calcium iodide CaI$_2$ (P$\bar{3}$m1, trigonal) by PBE0 → computed band gap 5.73 eV; vs experiment: band gap 6.0 eV
L12 TaRh$_3$ by DFT-PBEsol → energy of formation -0.62 eV/atom
scheelite-type EuWO$_4$ by r²SCAN+D3 (remark: D3 may have made this false) → lattice constant a 5.358 Å, lattice constant c 11.662 Å; vs experiment: a = 5.411, c = 11.936 Å (scheelite type)
NaB$_3$O$_5$ (P2$_1$/c, monoclinic) by BEEF-vdW, with its ensemble's spread → energy of formation -2.38 eV/atom; vs experiment: formation enthalpy -2299.1 kJ/mol (monoclinic, 298 K)
B2 ZrRu by BEEF-vdW → lattice constant a 3.278 Å; vs experiment: a = 3.25 Å (diffraction)
B1 MgS by BLYP → static permittivity 20.6; vs experiment: static permittivity 11 (rock salt)
η-AuSn$_4$ (Ccce, orthorhombic) by r²SCANh → volume 25.3 Å³/atom; vs experiment: AuSn4 (Aea2): volume 24.84 Å³/atom (diffraction)
CdCl2-type NiI$_2$ (R$\bar{3}$m, rhombohedral) by DFT-PBEsol → electronic permittivity 19.8